Formula  Space group  Case  Functional  Volume [Å³ per atom]  lab value
Sm5MgBi3  P63/mcm, No. 193  -  DFT (PBEsol)  27.9  -
FeS2O6F2  C2, No. 5  -  r2SCAN+U  13.0  -
LaScBr3Cl3  R3, No. 146  -  DFT (PBE)  38.6  -
ScHfRh6Be  F-43m, No. 216  -  r2SCAN meta-GGA  14.3  -
YbB2C2  P4/mbm, No. 127  -  r2SCAN meta-GGA  10.2  -
UNiGe  Pnma, No. 62  -  DFT (PBEsol)  15.8  -
Tl2ThCl6  P21/c, No. 14  -  r2SCAN+rVV10  31.4  -
Hf5C4  P-3m1, No. 164  ISPIN = 1  r2SCAN meta-GGA  13.8  -
La4Au3Zn4Si3  Amm2, No. 38  -  r2SCAN meta-GGA  22.1  -
BeV2O4  Fd-3m  -  DFT (PBE)  8.9  -
KSrCl3  R-3, No. 148  -  r2SCAN+rVV10  32.9  -
CoFe2CrO6  R3, No. 146  -  HSE06 hybrid DFT  9.6  -
SrHgHf2O6  R32, No. 155  -  r2SCAN meta-GGA  13.4  -
Th2Ru3Ir3B4  Imm2  -  BEEF-vdW  13.9  -
La2Rh2Cl  P-6m2, No. 187  -  r2SCAN+rVV10  25.5  -
BiB3O6  R3, No. 146  -  r2SCAN meta-GGA  8.6  BiB3O6 (C2): volume 11.13 Å³/atom (diffraction)
Pr2Mo2Si4C  Cmmm, No. 65  -  DFT (PBE)  17.8  -
Hf2HgSe  P-6m2  -  r2SCAN meta-GGA  20.7  -
La3Mn2Fe3O12  R3, No. 146  -  PBE+U  11.9  -
FeIrSi  Pnma, No. 62  -  r2SCAN meta-GGA  13.7  -
black orthorhombic CsPbI3  -  -  r2SCAN meta-GGA  46.6  volume 44.51 Å³/atom (295 K, diffraction)
Cs2Xe6S  Fm-3m, No. 225  -  r2SCAN meta-GGA  63.0  -
Li2Sr3Ni5N4  Immm, No. 71  -  r2SCAN meta-GGA  16.4  -
CeRuCu  Pnma, No. 62  -  r2SCAN meta-GGA  17.9  -
CrB2  R-3m, No. 166  -  DFT (PBE)  7.8  CrB2 (P6/mmm): volume 7.82 Å³/atom (diffraction)
LuB2C  Pbam, No. 55  -  DFT (PBE)  10.2  -
LaRh3Pt2  P6/mmm, No. 191  -  r2SCAN meta-GGA  17.9  -
NaMoF4  P21/c, No. 14  -  r2SCAN+U  14.0  -
Ca6Rh  C2/m, No. 12  -  r2SCAN+rVV10  37.3  -
EuMg2  P6/mmm, No. 191  -  DFT (PBE)  28.9  EuMg2 (P63/mmc): volume 30.59 Å³/atom (diffraction)
GdBe2GeSi  I4mm, No. 107  -  r2SCAN meta-GGA  15.4  -
K2GdAlTe4  I-42m, No. 121  -  r2SCAN meta-GGA  35.0  -